PET-OMat-S (machine-learned potential) gives GaSeTeTl (Cm, No. 8) (remark: without LO-TO splitting) a top zone-centre optical mode of 257 1/cm.
r2SCAN+SOC gives Al2AsInSb2 (Cm, No. 8) a mh* (harmonic average over directions) of 0.149 m₀.
PBE+D3(BJ) predicts that HfVS4 (P-6m2) (spins alternating (0001) planes) has a net spin moment of 0.00 Bohr magnetons per atom.
In experiments on AlRu (Pm-3m), the volume is 13.39 Å³/atom (diffraction). LDA gives AlRu (R-3m, No. 166) a V/N of 13.5 Å³ per atom.